DFT results

CaZnPb (P63mc) (at 0.5 GPa) was studied in r2SCAN (remark: without LO-TO splitting), where its highest optical phonon frequency at Γ equals 213 cm^-1.
Mg3Zn3Te5Se (Cm) was studied in rVV10 (remark: without LO-TO splitting), where its highest optical phonon frequency at Γ equals 268 cm^-1.
Within BLYP, HfSeH₂ (R3m) (-2.25% biaxial strain in the (0001) plane) (remark: without LO-TO splitting) is found to have a highest optical phonon frequency at Γ of 1425 cm^-1.
PtNi₅ (Cmmm) was studied in EAM (force field) (remark: without LO-TO splitting), where its highest optical phonon frequency at Γ equals 303 cm^-1.
Within MACE-MPA-0 (machine-learned potential), SrRhGa (P4/nmm) (remark: without LO-TO splitting) is found to have a highest optical phonon frequency at Γ of 209 cm^-1.
Al5C3N (P63mc) (-0.5% uniaxial strain along [11-20]) was studied in r2SCAN (remark: without LO-TO splitting), where its highest optical phonon frequency at Γ equals 894 cm^-1. Experiment gives unstrained Al5C3N (P63mc) a highest zone-centre phonon of 855 cm⁻¹ (powder, Raman backscattering).
Within PET-MAD-S 1.6 (machine-learned potential), Mg₂Cd₅STe₆ (R3m) (-1.2% biaxial strain in the (0001) plane) (remark: without LO-TO splitting) is found to have a highest optical phonon frequency at Γ of 360 cm^-1.
chalcopyrite AgInSe2 (I-42d) (+0.5% biaxial strain in the (110) plane) was studied in r2SCAN (remark: without LO-TO splitting), where its highest optical phonon frequency at Γ equals 205 cm^-1. Experiment gives unstrained AgInSe2 (I-42d) a highest zone-centre phonon of 219 cm⁻¹ (single crystal, polarised far-infrared reflectivity at room temperature).